When SnSeS₄ [P2/m] (under an applied pressure of 8 GPa) is calculated with rVV10, the frequency of the lowest Γ-point optical mode (negative values denote imaginary frequencies) is 70.07 cm⁻¹.

When Zr₂Ru₃Sn [P3̄m1] is calculated with PET-OMat-S (machine-learned potential), the frequency of the lowest Γ-point optical mode (negative values denote imaginary frequencies) is 148.0 cm⁻¹.

When CsAgAlF6 [C2] is calculated with optB88-vdW (remark: doubtful: it includes the strain energy of another functional's geometry), the formation energy is -2.75 eV/atom.

We ran PBEsol on CaBeGe [F4̄3m] and found that its electron effective mass m* is 0.36 m0.

We ran PET-OMat-S (machine-learned potential) on Ti4TaCo3 [P4/mmm] and found that its shear modulus (VRH average) is 52.94 GPa, its Hill Young's modulus EH is 142.6 GPa, its single-crystal elastic constant C11 is 224.8 GPa, its single-crystal elastic constant C12 is 118.8 GPa, its single-crystal elastic constant C13 is 130.9 GPa and its single-crystal elastic constant C33 is 190.5 GPa.

When Cs₂LiRhF₆ [P3̄m1] is calculated with r²SCAN, the frequency of the lowest Γ-point optical mode (negative values denote imaginary frequencies) is 44.12 cm⁻¹, the average high-frequency dielectric constant is 2.414, the orientationally averaged refractive index in the long-wavelength limit is 1.554 and the optical birefringence (extraordinary minus ordinary) is 0.023.

When Pd2NiGe4 [R-3m] is calculated with r²SCAN, the frequency of the lowest Γ-point optical mode (negative values denote imaginary frequencies) is 54.64 cm⁻¹.

We ran r²SCAN on Na₂In₂S₃Te [C2] and found that its K0 is 27 GPa.

We ran LDA (VWN) on Zn2SO [P-4m2] (remark: doubtful: it includes the strain energy of another functional's geometry) and found that its alloy formation enthalpy from the F4̄3m parent compounds ZnS and ZnO is 103.5 meV atom⁻¹.

We ran GW (G0W0@r²SCAN) on 3R-gallium selenide (sheared by +4.5% between the [112̄0] and [11̄00] axes) and found that its computed electronic band gap is 2.07 eV. In experiments on unstrained GaSe (R3m), the band gap is 2.0 eV.

When MnCuFe₂Pt₂Ni₆ [I4mm] is calculated with PBEsol, the net spin moment is 1.06 μB per atom.

We ran r²SCANh on BiSO3F [P21/m] and found that its computed electronic band gap is 4.38 eV.

When SrCrF₆ [P312] is calculated with PBEsol+U, the K0 is 36 GPa.

When MoIr2Ga [P4/mmm] is calculated with HSE06 (remark: doubtful: it includes the strain energy of another functional's geometry), the formation energy is -0.49 eV/atom.

When Sr2MnO3 [Immm] is calculated with rigid-ion Morse (force field) (remark: doubtful: it relaxed to a cell whose proportions differ from the given one's by over 8%; without LO-TO splitting), the maximum zone-center phonon frequency (no LO-TO splitting) is 574 cm⁻¹.

We ran PET-OMAD-S (machine-learned potential) on Na₂BaSrBi₂ [P4̄m2] and found that its K0 is 18 GPa.

We ran r²SCAN+D3(BJ) on Zr₄P₂Se₃S [Pm] (under uniaxial strain of -2.25% in the [100] direction) and found that its volume per atom is 21.6 A^3/atom.

When rhombohedral barium titanate (biaxial ε∥ = +0.8%, (112̄0) plane) is calculated with BEEF-vdW, the strain energy per atom is 0.902 meV atom⁻¹ and the average in-plane normal stress (+ tensile, − compressive) is 1.547 GPa.

We ran HSE12 on Ba₄Bi₂O [I4mm] and found that its computed lowest direct bandgap is 1.328 eV.

We ran PBEsol on Ag₂AsS₃ [Imm2] and found that its frequency of the lowest Γ-point optical mode (negative values denote imaginary frequencies) is 38.52 cm⁻¹.

We ran PBEsol+SOC on Sc2IrCo [Fm-3m] and found that its D(E) averaged from about 0.2 eV below to about 0.2 eV above EF is 0.354 states/eV per atom, its largest single-site spin moment (m_max) is 0.509 μ_B and its maximum absolute site-resolved orbital moment m_orb is 0.015 μ_B.

We ran HSE06 on Sb₄Te₄SeS [P2/m] and found that its computed electronic band gap is 0.40 eV.

When MoNi₅ [P6̄2m] is calculated with vdW-DF-cx, the volume per atom is 11.2 A^3/atom.

When Pb₄Zr₃O₁₀ [I4/mmm] is calculated with r²SCAN, the electron effective mass m* is 0.42 m0.